Simulation summary

crystal  symmetry  case  functional  remark  result  experiment
GaAl4As5  I-4, tetragonal  -  GFN1-xTB (tight binding)  -  lowest ω_opt(Γ) (< 0 if imaginary) 79.86 cm^-1  -
CdZn4S4Se  I-4m2  -  r²SCAN  -  lowest ω_opt(Γ) (< 0 if imaginary) 51.13 cm^-1; average electronic part of the relative permittivity 5.658; n∞ (orientational average) 2.379; optical anisotropy Δn (ne − no) 0.009  -
Ba2ZrS2Se2  I4/mmm, tetragonal  -  r²SCAN  -  formation energy -2.21 eV/atom  -
MgZn2F6  P-31m, trigonal  at 16 GPa  r²SCAN  -  unit-cell parameter a 4.963 Å; cell length c 4.156 Å; volumetric mass density 5.040 g cm⁻³; average distance from each atom to its closest neighbor 1.936 Å; distance from fluorine to the closest atom in its first coordination shell 1.926 Å; longest F bond length in the first coordination shell 1.972 Å  -
PdAl2  Fm-3m, cubic  +2.4% biaxial strain in the (001) plane  GGA-PBEsol  without LO-TO splitting  ω_max(Γ) 305 cm^-1  -
KBa2BiO5  Immm, orthorhombic  -1% biaxial strain in the (010) plane  WC  -  calculated VBM–CBM gap 1.62 eV  -
RbNaLi2Te2  P4mm, tetragonal  -  TASK  doubtful  mh* (harmonic average over directions) 0.944 m_0  -
Sr2LuAgF8  I4/mmm, tetragonal  -  GGA-PBEsol  -  calculated VBM–CBM gap 3.13 eV  -
Sr2CaRuS6  I4/m, tetragonal  -  SevenNet-0 (machine-learned potential)  without LO-TO splitting  ω_max(Γ) 321 cm^-1  -
ScMnPb  P63/mmc  -  MACE-MPA-0 (machine-learned potential)  -  shear modulus (VRH average) 36.92 GPa; Hill Young's modulus EH 95.61 GPa; elastic constant C11 147.3 GPa; elastic constant C12 83.93 GPa; elastic constant C13 40.89 GPa; elastic constant C33 101.6 GPa  -
EuGe2-type BaSi2  -  at 2 GPa  r²SCAN  -  volume change -3.472 %  -
W2Si  P-3m1, trigonal  -  r²SCAN  -  cell volume per atom 14.8 Å³/atom  -
AgHg2TlTe4  I-42m, tetragonal  -  LAK  doubtful: it includes the strain energy of another functional's geometry  formation energy -0.08 eV/atom  -
CdAl4Sb4S  R3m, rhombohedral  -  HISS  -  calculated VBM–CBM gap 1.65 eV  -
CdTe  -  +1.5% shear strain between [001] and [110]  HSE  -  calculated VBM–CBM gap 1.46 eV  unstrained CdTe (F-43m): band gap 1.5 eV (bulk)
V3Te2  I4/mmm  -  r2SCAN+D3(BJ)  -  formation energy -0.24 eV/atom  -
HfZrCo4  F-43m  -  GGA-PBEsol  without LO-TO splitting  ω_max(Γ) 321 cm^-1  -
In2SnTe4S  P1, triclinic  -  r²SCAN  doubtful: it relaxed to a cell whose proportions differ from the given one's by over 8%  formation energy -0.32 eV/atom  -
Sr3CaO4  Cmmm, orthorhombic  -  MACE-MPA-0+D3(BJ) (machine-learned potential)  -  shear modulus (VRH average) 63.56 GPa; Hill Young's modulus EH 155.4 GPa; Poisson's ratio (Voigt–Reuss–Hill average) 0.223; longitudinal sound velocity vl (polycrystalline) 6.170 km s⁻¹; polycrystalline transverse sound velocity 3.684 km s⁻¹; Debye temperature (elastic) 479.1 K  -
ZrSn2SSe5  P3m1, trigonal  -  rVV10  -  formation energy -0.70 eV/atom  -
BaPbBO3Br  P3  +2.4% biaxial strain in the (0001) plane, other dimensions held  GGA-PBEsol  without LO-TO splitting  ω_max(Γ) 1180 cm^-1  -
Cu2Al2SSe3  C2, monoclinic  -  GGA-PBEsol  -  lowest ω_opt(Γ) (< 0 if imaginary) 60.84 cm^-1  -
RhPb2  I4/mcm  -  PET-OMAD-S (machine-learned potential)  -  cell volume per atom 21.6 Å³/atom  volume 21.64 Å³/atom (diffraction)
BiSbSTeSe  Cm, monoclinic  -1% biaxial strain in the (100) plane  HSE06+D3(BJ)  -  calculated VBM–CBM gap 0.63 eV  -
Mg2GeO4  I-42d, tetragonal  -  r²SCAN  -  formation energy -2.49 eV/atom  -
Pb2ZnSSe2  P-3m1  -  DFT-LDA  -  density of states N(E) averaged over approximately EF ± 0.2 eV 0.029 states/eV per atom  -
LiAgIn2  Fm-3m  -  WC  -  lowest ω_opt(Γ) (< 0 if imaginary) 100.3 cm^-1  -
WPd2Ag  P4/mmm, tetragonal  -  r²SCAN  -  density of states N(E) averaged over approximately EF ± 0.2 eV 0.457 states/eV per atom; average Fermi velocity 5.739 10⁵ m/s  -
spinel CuGa2O4  -  -  HLE17  -  density of states N(E) averaged over approximately EF ± 0.4 eV 0.421 states/eV per atom; DOS spin polarization near EF -95.34 %; highest spin moment of any atom 0.553 μB  -
Ca4PtPd  C2/m  -  HISS  -  cell volume per atom 33.7 Å³/atom  -
CaCuAs  P4/nmm, tetragonal  -  r²SCAN  -  unit-cell parameter a 4.160 Å; cell length c 6.722 Å; volumetric mass density 5.098 g cm⁻³; average distance from each atom to its closest neighbor 2.705 Å; average distance between As and its 4 nearest neighbours 2.567 Å  -
InGaPSb  Pmm2, orthorhombic  +3% biaxial strain in the (100) plane, other dimensions held  PET-OMat-S (machine-learned potential)  -  energy relative to the unstrained structure 17.45 meV per atom; average in-plane normal stress (+ tensile, − compressive) 3.089 GPa  -